Computed values

| crystal | space group | case | theory | result | expt. |
|---|---|---|---|---|---|
| MgTa2O6 | C2/m, no. 12 | fixed MgV2O6 cell | r2SCAN | energy at which optical absorption first reaches 10 per micrometre 5.372 eV; reflectance R at λ = 589 nm 11.34 %; index of refraction at 589 nm 2.016; extinction coefficient k at 589 nm 0.000; index of refraction at 193 nm 2.563; extinction coefficient k at 193 nm 0.882 | unstrained MgTa2O6 (P42/mnm): refractive index 2.18 (along c, direct focusing in a polarizing microscope) |
| Co2Al5 | P63/mmc, no. 194 | - | SevenNet-0 (machine-learned potential) | atomic volume 13.8 Å^3/atom | volume 13.67 Å³/atom (diffraction) |
| HfTiV2N4 | Pmm2, no. 25 | - | AM05 | computed band gap 0.00 eV | - |
| V2Pt3S6Se4 | P3m1 | on the lattice of Nb2Pt3S6Se4 | rev-vdW-DF2 | net magnetic moment μ 0.15 μ_B/atom | - |